Simulation summary

tetragonal ZnSn3O4 in No. 107; HSE06+D3(BJ); CBM effective mass: 0.32 m0
orthorhombic NaAuS2 in No. 63; hybrid DFT (HSE06); formation energy: -0.48 eV/atom
rhombohedral RaSrSTe in No. 160; MS1; formation energy: -1.98 eV/atom
MgZn4SSe4 in R3m, -0.75% biaxial strain in the (10-10) plane; WC; calculated energy band gap: 1.56 eV
triclinic C7H3ClN2O2 in No. 2; evGW0@r²SCAN; calculated energy band gap: 6.22 eV
Y4CGa2 in I4/mmm; r²SCAN+D3(BJ)-ATM; calculated energy band gap: 0.00 eV
monoclinic ordered Rb2Zn0.5Cd0.5Ge0.5Sn0.5 in No. 8, Cm order with 50% unlike pairs; DFT (r2SCAN); formation energy: -0.22 eV/atom
monoclinic ordered Cs0.5K0.5InO in No. 8; MACE-MPA-0 (machine-learned potential) (remark: without LO-TO splitting); highest phonon wavenumber at q = 0 (without LO–TO splitting): 318 cm^-1
tetragonal TiPd2NiGe2 in No. 115; DFT-PBEsol; volume: 14.8 Å3/atom
Xe in Fm-3m; r²SCAN+D3(BJ); calculated energy band gap: 6.94 eV; vs expt.: Xe (solid): band gap 9.3 eV (at normal density)
tetragonal Mn2Ir2Co2GaSi in No. 115, +0.75% biaxial strain in the (001) plane; hybrid DFT (HSE06); calculated energy band gap: 0.00 eV
orthorhombic InSb in No. 53, -3% uniaxial strain along [001]; DFT (r2SCAN) (remark: doubtful); strain energy Es: 6.101 meV atom⁻¹
tetragonal Sr2ZrAu3Sb4 in No. 115, on the lattice of Sr2ZrPd3Sb4; HISS; electronic density of states near the Fermi level (within about 0.2 eV): 0.381 states/eV per atom
tetragonal HoBi2O4I in No. 123; MACE-MPA-0 (machine-learned potential); volume: 18.6 Å3/atom; vs expt.: volume 18.15 Å³/atom (diffraction)
rhombohedral La2PbHfO6 in No. 146; LAK; onset energy of strong light absorption (abs. coeff. 10/μm): 3.796 eV; reflectance R at λ = 589 nm: 14.22 %; index of refraction at 589 nm: 2.211; imaginary refractive index (589 nm): 0.000; index of refraction at 193 nm: 2.440; imaginary refractive index (193 nm): 1.423
TiSn3S8 in P3m1, -1% uniaxial strain along [1-100]; PBEsol+DMFT; maximum long-time d-shell magnetic moment in the paramagnetic phase: 0.000 Bohr magnetons; largest instantaneous d-shell moment m_inst: 1.415 Bohr magnetons
tetragonal LaAu2ZnSn in No. 129; optB88-vdW (remark: doubtful: it includes the strain energy of another functional's geometry); formation energy: -0.54 eV/atom
trigonal CoNi2Al3 in No. 164; DFT (r2SCAN); single-crystal elastic constant C33: 372.9 GPa; single-crystal elastic constant C44: 59.81 GPa; ν_VRH: 0.334; vL (polycrystal): 6.678 km/s; vt (polycrystal): 3.336 km/s; θD from the mean sound velocity: 492.1 K
ZrSiTe, sheet, +3% uniaxial strain along a shortest lattice vector, other dimensions held; DFT-PBEsol; work function φ: 4.80 eV
tetragonal Sc4Ga2O in No. 139; DFT (r2SCAN); calculated energy band gap: 0.00 eV
monoclinic Rb2H4AsPO8 in No. 5; MACE-MPA-0 (machine-learned potential); bulk modulus: 21 GPa
tetragonal SiC in No. 115, +0.5% biaxial strain in the (001) plane; MEAM (force field); volume: 10.5 Å3/atom; vs expt.: unstrained SiC (24-layer polytype, R3m): volume 10.37 Å³/atom (diffraction)
orthorhombic PbH3BrClF in No. 62, at 1 GPa; SOGGA11; calculated energy band gap: 2.79 eV
orthorhombic Y2Pt in No. 62; vdW-DF2 (remark: doubtful: it includes the strain energy of another functional's geometry); formation energy: -1.02 eV/atom